Computed values

## orthorhombic Rb2CdGe (No. 63)
HSE06 results
theoretical band gap E_g: 0.6 eV

## cubic PbHfS3 (No. 221)
sX-LDA results
theoretical band gap E_g: 0.8 eV

## trigonal Hg2Be4SeTe5 (No. 156)
WC results
remark: doubtful: the gap is so narrow that the bands may be crossed or inverted
theoretical band gap E_g: 0.1 eV

## rhombohedral Be2Zn5S7 (No. 160), +1% biaxial strain in the (0001) plane
r2SCAN+rVV10 results
theoretical band gap E_g: 3.1 eV

## orthorhombic SrHgGeSe4 (No. 40)
HSE06 results
theoretical band gap E_g: 2.1 eV
expt.: band gap = 2.42 eV (powder)

## hexagonal MgSnSSe (No. 186)
DD-RSH-CAM results
theoretical band gap E_g: 1.9 eV

## monoclinic Cu2HgHfS3Se (No. 8)
TPSS results
theoretical band gap E_g: 0.6 eV

## hexagonal BaCo2Si (No. 194), -3.6% biaxial strain in the (0001) plane, other dimensions held
HSE12 results
theoretical band gap E_g: 0.0 eV

## Ca2MnO3 (Immm)
HSE06 results
theoretical band gap E_g: 4.3 eV

## rhombohedral In2Ga3As3Sb2 (No. 160), +0.75% uniaxial strain along [0001]
HSE06 results
theoretical band gap E_g: 0.0 eV

## trigonal Ga6NSb5 (No. 156)
r2SCAN results
theoretical band gap E_g: 0.0 eV

## tetragonal ZrRhAl5 (No. 123)
rSCAN results
theoretical band gap E_g: 0.0 eV

## triclinic C10H12N2O8S2 (No. 2), at 2 GPa
HSE06+D3(BJ) results
theoretical band gap E_g: 5.0 eV

## rhombohedral GaAl3BP5 (No. 160), -0.5% biaxial strain in the (10-10) plane
HSE06 results
theoretical band gap E_g: 1.8 eV

## tetragonal Pb3ZnS4 (No. 123)
HSE06 results
theoretical band gap E_g: 0.8 eV

## tetragonal V3Si (No. 82), on the lattice of Nb3Si
HSE06 results
theoretical band gap E_g: 0.0 eV
expt.: unstrained V3Si (Pm-3n): band gap = 0 eV (a metal, no gap)

## monoclinic HfZrI4Cl2 (No. 5), +2% biaxial strain in the (001) plane, other dimensions held
rev-vdW-DF2 results
theoretical band gap E_g: 0.0 eV

## tetragonal Bi2O3 (No. 114), +1% biaxial strain in the (001) plane
SCAN results
theoretical band gap E_g: 1.8 eV
expt.: Bi2O3 (P-421c): optical gap = 2.27 eV (from a Tauc plot for an indirect gap, at an unstated temperature, by diffuse reflectance, on a powder)

## CrCo2CuN (P4/mmm), on the lattice of CrCo2PdN
PBEsol+DMFT results
theoretical band gap E_g: 0.0 eV

## trigonal B2NSb (No. 156)
LDA results
theoretical band gap E_g: 0.0 eV

## orthorhombic Nb3Zr2W3 (No. 71), on the lattice of Nb3V2W3
HISS results
theoretical band gap E_g: 0.0 eV

## monoclinic Ba2SrWS6 (No. 12)
GW (G0W0@r2SCAN) results
theoretical band gap E_g: 1.3 eV

## orthorhombic B8P6SbAs (No. 38), -3.6% uniaxial strain along [001]
DD-RSH-CAM results
theoretical band gap E_g: 1.2 eV

## Mg2Pb3Se3S2 (Imm2), -1.5% uniaxial strain along [100]
HSE06 results
theoretical band gap E_g: 1.0 eV